DFT results

Formula; Symmetry; Theory; Unoccupied 4f state energy measured from the Fermi energy [eV]; Rare-earth valence (Hubbard-I)
SmPd2As2; I4/mmm; the Hubbard-I limit (on PBEsol, with multiplets scaled to measurement); 0.59; 3